Computed values

[r²SCAN] TaAlCo3Cu (space group R3m): density of states within about 0.2 eV of the Fermi level = 0.495 states/eV per atom, spin polarisation near the Fermi level = -46.21 %, largest spin moment on one atom = 1.486 μB
[PET-MAD-S 1.6 (machine-learned potential)] SnGa4Sb2Te (space group Fmm2), Fmm2 order: volume = 29.6 Å³ per atom
[HSE] CdHgGe2P3As (space group P1): calculated band gap = 0.96 eV
[LDA (VWN)] Li3Ge (space group Fm-3m): density of states within about 0.2 eV of the Fermi level = 0.327 states/eV per atom, mean Fermi velocity = 7.622 10⁵ m/s
[rVV10] germanium diselenide (GeSe2) (space group I-42d), +2.4% biaxial strain in the (001) plane, other dimensions held (remark: doubtful: it relaxed to a cell whose proportions differ from the given one's by over 8%): mean electron effective mass = 0.20 electron masses
[LAK] TiCa4N4 (space group P-1), -3% uniaxial strain along [001]: calculated smallest direct gap = 2.143 eV
[MACE-MPA-0+D3(BJ) (machine-learned potential)] HfCa2O4 (space group I4/mmm), at 15 GPa: shear modulus (Hill average) = 84.68 GPa, Young's modulus (Hill average) = 223.4 GPa, elastic constant C11 = 414.6 GPa, elastic constant C12 = 80.45 GPa, elastic constant C13 = 122.3 GPa, elastic constant C33 = 370.4 GPa
[MS-B86bl] HfTa4W5 (space group P4/mmm), +3.6% shear strain between [100] and [001]: density of states within about 0.2 eV of the Fermi level = 0.878 states/eV per atom
[PET-OMat-S (machine-learned potential)] BiInNa2I6 (space group R3): elastic constant C44 = 5.57 GPa, Poisson's ratio (Hill average) = 0.340, longitudinal speed of sound in a polycrystal = 2.049 km/s, transverse speed of sound in a polycrystal = 1.009 km/s, elastic Debye temperature = 95.84 K
[HSE] CoFe2La6Ba3 (space group P-31m): volume = 37.1 Å³ per atom
[SCAN] CoRuW2 (space group P4/mmm): formation energy = 0.10 eV per atom
[r²SCAN] platinum difluoride (PtF2) (space group Pa-3): formation energy = -0.76 eV per atom
[r²SCAN] Ca2HfBiO6 (space group R3), +3% uniaxial strain along [1-100]: density of states within about 0.2 eV of the Fermi level = 0.369 states/eV per atom, energy relative to the unstrained cell = 6.538 meV/atom, uniaxial stress, positive in tension = 5.125 GPa
[TM] InCsAs (space group C2/m): formation energy = -0.44 eV per atom
[GGA-PBEsol] GeSiCSn (space group Pmm2): formation energy = 0.47 eV per atom
[r2SCAN+rVV10] SnPb7Se4Te4 (space group Pm): volume = 31.4 Å³ per atom
[SCAN+rVV10] carbon tetrabromide (CBr4) (space group I-42m): volume = 29.2 Å³ per atom [expt.: CBr4 (C2/c): volume = 31.88 Å³/atom (diffraction)]
[GGA-PBEsol] zinc titanium nitride (ZnTiN2) (space group I41/amd): formation energy = -0.86 eV per atom
[PET-OMat-S (machine-learned potential)] Zn6Mo (space group Fm-3m): bulk modulus = 90 GPa
[DFT-LDA] Al2TeO6 (space group P-31m): calculated band gap = 1.98 eV
[optB86b-vdW] carbon diselenide (CSe2) (space group P42/mnm), at 2 GPa (remark: doubtful): mean electron effective mass = 0.74 electron masses
[r²SCAN] WNbNaO6 (space group P-421m), -0.5% biaxial strain in the (001) plane: hole mass (harmonic mean over directions) = 3.176 m_e, energy relative to the unstrained cell = 0.659 meV/atom, mean in-plane stress, positive in tension = -1.458 GPa
[MACE-MPA-0 (machine-learned potential)] Ni6FeMn (space group P4/mmm): lowest optical phonon at the zone centre (negative if imaginary) = 86.67 cm⁻¹
[GGA-PBEsol] Ru5CrSi4 (space group P4/mmm) (remark: not the ground state): elastic Debye temperature = 534.4 K
[DFT-LDA] CoLiC4O4 (space group P-43m), at 2 GPa: volume = 16.0 Å³ per atom
[HSE] Sn2Ga2AgLiSe8 (space group Imm2): formation energy = -0.55 eV per atom
[r²SCAN] Cu3BiTe4 (space group P-43m): calculated band gap = 0.00 eV
[r2SCAN+rVV10] FeYB (space group P4/nmm) (remark: doubtful: it relaxed to a cell whose proportions differ from the given one's by over 8%): net magnetic moment = 0.54 μB per atom
[PET-OMat-S (machine-learned potential)] B6PAs3Sb2 (space group P3m1) (remark: without LO-TO splitting): highest zone-center phonon frequency = 746 cm⁻¹
[N12] Sc3GeN (space group Pm-3m): volume = 15.8 Å³ per atom
[r2SCAN+D3(BJ)-ATM] K3AsS4 (space group I-43m), on the lattice of Rb3AsS4: hole mass (harmonic mean over directions) = 1.699 m_e
[r²SCAN] SnZrSe2S2 (space group P-4), at 3 GPa: volume = 26.9 Å³ per atom